With r2SCAN+U, we obtain for WBO$_{3}$ (#167) (temperature: 300, grain: 20) a four-phonon contribution to the total scattering rate of heat-carrying phonons at 300 K (BTE, r2SCAN+U) of 3.5 % and a phonon mean free path at 50% cumulative lattice thermal conductivity at 300 K (BTE, r2SCAN+U) of 93.0 nm. With phonons alone in r2SCAN, at 300 K, we obtain for Y2Cu2Ge3 (Cmcm) an electron mean free path λ at 300 K (r2SCAN, with any SOC correction) of 9.8 nm and a r2SCAN electron-phonon resistivity at 300 K, SOC-corrected where applicable of 36.18 micro-ohm cm. Calculations on HfW$_{2}$O$_{8}$ (#15) with r2SCANh, of the electrons alone, at long wavelengths yield a Δn of 0.131 and an optical refractive index of 2.066. Calculations on ScBN$_{2}$ (#166) with HSE06 yield a calculated VBM–CBM gap of 3.3 eV. With r2SCAN+rVV10, we obtain for CaSc$_{4}$Se$_{4}$I$_{2}$ (#164) a net magnetization of 0.0 μB/atom. Calculations on BeIn$_{2}$S$_{4}$ (#227) with HSE06 yield a valence band complexity factor N$_{v}$*K* from HSE06 of 17.4, a smallest principal hole effective mass (HSE06) of 1.54 m_e, a maximum effective mass of holes over all directions with the HSE06 hybrid functional of 1.54 m_e, a HSE06 minimum direct VB1–VB2 splitting near the VBM of 0.00 eV, an assured hole Fermi surface complexity factor (HSE06) of 1.9 and an assured m*$_{DOS}$,h (HSE06) of 2.58 m_e. Calculations on PtS (P42/mmc) with r2SCAN+rVV10 yield a mean atomic volume of 18 A^3/atom. When it is measured, the volume is 18.36 Å³/atom (diffraction). With HSE06, we obtain for BaSrInSbO$_{6}$ (#146) a net magnetization of 0.0 μB/atom.